IrO2, (100)-oriented slab, slab thickness of about 11 Å | PBE | density of states within about 0.2 eV of the Fermi energy: 0.818 states/eV per atom
tetragonal CoAuAgGa (#99) | vdW-DF-C09 (remark: doubtful) | density of states within about 0.2 eV of the Fermi energy: 0.518 states/eV per atom
orthorhombic ZrTiSi2(010) surface (#31), thickness t = 6.8 Å | r2SCAN | density of states within about 0.2 eV of the Fermi energy: 0.465 states/eV per atom
monoclinic VSnSe4 (#10), 2D sheet, 1-layer | LDA | density of states within about 0.2 eV of the Fermi energy: 0.496 states/eV per atom | spin polarization ratio near the Fermi energy: 51.88 % | maximum atom-resolved spin moment: 1.078 μ_B
trigonal TiS2 (#164) | r2SCAN | density of states within about 0.2 eV of the Fermi energy: 0.101 states/eV per atom
hexagonal YAgSi (#189) | PBEsol (remark: doubtful) | density of states within about 0.2 eV of the Fermi energy: 0.164 states/eV per atom
monoclinic BiVSe4 (#10), 2D sheet, 2L | LDA (remark: doubtful: the cells may differ in a second way, such as a distortion that only some of them made, so their differences needn't come from the stated change) | density of states within about 0.2 eV of the Fermi energy: 0.350 states/eV per atom
tetragonal LaPt2Si2(100) surface (#129), thickness t = 6.5 Å | PBE | density of states within about 0.2 eV of the Fermi energy: 0.634 states/eV per atom
CrTe (Fm-3m), (001) surface, 17.2 Å film | r²SCAN+rVV10 | density of states within about 0.2 eV of the Fermi energy: 0.398 states/eV per atom | spin polarization ratio near the Fermi energy: 100 % | maximum atom-resolved spin moment: 4.020 μ_B
orthorhombic PdNiGeSi (#26) | PBE | density of states within about 0.2 eV of the Fermi energy: 0.247 states/eV per atom
hexagonal MoP (#187) | r2SCAN | density of states within about 0.2 eV of the Fermi energy: 0.376 states/eV per atom | average band velocity magnitude at E_F: 6.360 10⁵ m/s
cubic LiCdPtSn(110) surface (#216), thickness t = 9.2 Å | WC | density of states within about 0.2 eV of the Fermi energy: 0.332 states/eV per atom
fcc In | AM05 | density of states within about 0.2 eV of the Fermi energy: 0.439 states/eV per atom | average band velocity magnitude at E_F: 14.56 10⁵ m/s
cubic Li3Sb(111) surface (#221), thickness t = 11.8 Å | LDA | density of states within about 0.2 eV of the Fermi energy: 0.408 states/eV per atom
monoclinic CoPtSi2(001) surface (#4), thickness t = 14.1 Å | PBEsol | density of states within about 0.2 eV of the Fermi energy: 0.340 states/eV per atom
rutile MoO2 (#136) | PBE (remark: doubtful) | density of states within about 0.2 eV of the Fermi energy: 0.304 states/eV per atom | spin polarization ratio near the Fermi energy: 67.96 % | maximum atom-resolved spin moment: 1.146 μ_B
rhombohedral FeCl2 (#166) | PBE | density of states within about 0.2 eV of the Fermi energy: 0.749 states/eV per atom | average band velocity magnitude at E_F: 1.656 10⁵ m/s | spin polarization ratio near the Fermi energy: -100 % | maximum atom-resolved spin moment: 3.433 μ_B; vs experiment: ordered moment = 4.2 μB (for Fe, 4.2 K)
CoNiSi4 (R-3m), (11-20) surface, 3.8 Å film | PBE | density of states within about 0.2 eV of the Fermi energy: 0.497 states/eV per atom
orthorhombic MnCoPtNi (#25) | PBE | density of states within about 0.2 eV of the Fermi energy: 0.917 states/eV per atom | average band velocity magnitude at E_F: 2.690 10⁵ m/s | spin polarization ratio near the Fermi energy: -27.19 % | maximum atom-resolved spin moment: 3.261 μ_B
monoclinic Ni3Sn2Sb2(001) surface (#12), thickness t = 10.1 Å | PBEsol | density of states within about 0.2 eV of the Fermi energy: 0.535 states/eV per atom
ZrC, (001)-oriented slab, slab thickness of about 12 Å | PBE | density of states within about 0.2 eV of the Fermi energy: 0.166 states/eV per atom
PdNiGe2 (Pmc21), (010) surface, 17.8 Å film | PBE | density of states within about 0.2 eV of the Fermi energy: 0.396 states/eV per atom
hcp Pd | PBEsol | density of states within about 0.2 eV of the Fermi energy: 2.361 states/eV per atom
cubic Ni (#225) | PBE | density of states within about 0.2 eV of the Fermi energy: 1.607 states/eV per atom | average band velocity magnitude at E_F: 2.934 10⁵ m/s | spin polarization ratio near the Fermi energy: -79.20 % | maximum atom-resolved spin moment: 0.660 μ_B; vs experiment: ordered moment = 0.6 μB (for Ni, reduced to saturation at 0 K)